| Formula | Space group | Case | Method | Volume [Å³/atom] | observed |
|---|---|---|---|---|---|
| Mg4Rh2PtAu | R-3m | -1% biaxial strain in the (0001) plane | r2SCAN meta-GGA | 15.1 | - |
| Cu4CdHgSn2Te8 | Amm2 | at 2 GPa | PET-OMAD-S (machine-learned potential) | 28.5 | - |
| rhombohedral CsIO3 (caesium iodate) | R3m | -1.6% equibiaxial strain in (0001) | DFT (PBEsol) | 19.2 | unstrained CsIO3 (R3m): volume = 20.37 Å³/atom (296 K, diffraction) |
| hexagonal GeHf3N2 | P63/mmc | - | SOGGA11 | 14.1 | - |
| Ruddlesden-Popper Ba2O4Zr | I4/mmm | - | vdW-DF2 | 18.0 | volume = 17.16 Å³/atom (diffraction) |
| trigonal SSb | P-3m1 | - | PET-OMat-S+D3(BJ) (machine-learned potential) | 25.0 | - |
| trigonal Fe7Ni2 | P-3m1 | +2.4% equibiaxial strain in (0001) | r2SCAN meta-GGA | 12.0 | - |
| orthorhombic Cu4La3LuSn2 | Amm2 | - | DFT (PBEsol) | 22.1 | - |